Computed values

matlockite (PbFCl) in No. 129; DFT-LDA; volume 18.9 Å³/atom; vs expt.: volume = 20.31 Å³/atom (diffraction)
In2SeS in No. 6, Pm configuration, 61% heteroatomic pairs; PBE+D3(BJ); calculated band gap 0.53 eV
ScInAl2N4 in Pm, on the lattice of ScGaAl2N4; GGA-PBE; calculated band gap 2.46 eV
luberoite (Pt5Se4); PET-OMAD-S (machine-learned potential); volume 18.3 Å³/atom; vs expt.: volume = 18.35 Å³/atom (diffraction)
HgZnIn4O8 in No. 216; vdW-DF-cx; calculated smallest direct gap 0.625 eV
CuI, 2D sheet, in-plane uniaxial ε = -3%, ⊥ shortest lattice translation; PBEsol+D3(BJ); energy relative to the unstrained cell 4.924 meV/atom; uniaxial stress, positive in tension -1.307 N/m
L12 Ag3In; r²SCAN; Poisson's ratio (Hill average) 0.384; longitudinal speed of sound in a polycrystal 3.528 km/s; transverse speed of sound in a polycrystal 1.532 km/s; elastic Debye temperature 195.1 K
GaAl3Sb2As2 in No. 38; r2SCAN+D3(BJ); bulk modulus 66 GPa